We ran r2SCAN meta-GGA on Lu$_{2}$FeB$_{6}$ (Pbam, orthorhombic) and found that its volume is 9.7 Å³/atom. Measurements on it find a volume of 9.86 Å³/atom (diffraction). When ScVB$_{4}$ (P6/mmm, hexagonal) is calculated with r2SCAN meta-GGA, the absorption of a small sphere in water (400 to 700 nm) is 15 μm²/μm³ and the absorption of a small sphere in water (700 to 1350 nm) is 4.6 μm²/μm³. We ran r2SCAN meta-GGA on Y$_{4}$AlSn$_{3}$ (Pmm2, orthorhombic) and found that its colour CIELAB (L*) is 72, its colour CIELAB (a*) is -1, its colour CIELAB (b*) is -1 and its colour CIELAB (C*) is 1. When GdVB$_{4}$ (Pbam, orthorhombic) is calculated with r2SCAN meta-GGA, the electrons per atom (filled shells, Gd 5d) is 2.2, the band centre from the Fermi level (filled shells, Gd 5d) is -3.56 eV, the electrons per atom (filled shells, Gd 4f) is 7.0, the band centre from the Fermi level (filled shells, Gd 4f) is -4.05 eV, the electrons per atom (filled shells, V 3d) is 3.7 and the band centre from the Fermi level (filled shells, V 3d) is -2.14 eV. We ran r2SCAN+rVV10 on Tl$_{2}$TcBr$_{4}$Cl$_{2}$ (C2/m, monoclinic) and found that its band centre from the valence band top (filled shells, Br 4p) is -1.85 eV, its electrons per atom (filled shells, Cl 3p) is 5.4 and its band centre from the valence band top (filled shells, Cl 3p) is -2.32 eV. We ran r2SCAN meta-GGA on LaPdSn3 (I4mm) and found that its electrons per atom (filled shells, La 5d) is 2.0, its band centre from the Fermi level (filled shells, La 5d) is -2.69 eV, its electrons per atom (filled shells, La 4f) is 0.2, its band centre from the Fermi level (filled shells, La 4f) is -1.28 eV, its electrons per atom (filled shells, Pd 4d) is 9.3 and its band centre from the Fermi level (filled shells, Pd 4d) is -3.97 eV. We ran r2SCAN+rVV10 on Cu$_{2}$O(SeO$_{3}$)$_{2}$ (Pba2, orthorhombic) and found that its energy above hull is 111 meV/atom, its cohesive energy is 3.72 eV/atom and its density is 4.93 g/cm³. When CaPtF$_{6}$ (C2/m, monoclinic) is calculated with r2SCAN meta-GGA, the electron density of states mass is 8.8 m_e, the effective density of conduction states at 300 K is 6.6e+20 per cm³, the distance to the next conduction band is 0.00 eV, the hole mass is 8.7 m_e, the hole density of states mass is 11 m_e and the effective density of valence states at 300 K is 9.1e+20 per cm³. When BaAgVS4 (P21/m) is calculated with r2SCAN+rVV10, the mean Bader basin volume (Ag) is 19.5 Å³, the mean Bader basin volume (Ba) is 26.8 Å³, the mean Bader basin volume (V) is 9.2 Å³ and the mean Bader basin volume (S) is 27.5 Å³. When SrAu$_{4}$Ga$_{2}$Al (R-3m, rhombohedral) is calculated with r2SCAN meta-GGA, the states at the Fermi level per eV per atom of its element (Sr 4d) is 0.38, the states at the Fermi level per eV per atom of its element (Au 5d) is 0.073, the states at the Fermi level per eV per atom of its element (Ga 4s) is 0.092, the states at the Fermi level per eV per atom of its element (Ga 4p) is 0.30 and the states at the Fermi level per eV per atom of its element (Al 3p) is 0.29. When Ca$_{2}$Ge$_{2}$Si (C2/m, monoclinic) is calculated with r2SCAN meta-GGA, the plasma frequency is 2.08 eV, the rms Fermi velocity is 4.20 ×10⁵ m/s, the resistivity times mean free path is 52.7 ×10⁻¹⁶ Ω m², the lowest plasma frequency is 1.64 eV, the highest plasma frequency is 2.68 eV and the resistivity times mean free path along best axis is 35.6 ×10⁻¹⁶ Ω m². We ran r2SCAN+U+rVV10 on KCuHgCl$_{5}$ (C2/c, monoclinic) and found that its formation energy is -1.08 eV/atom.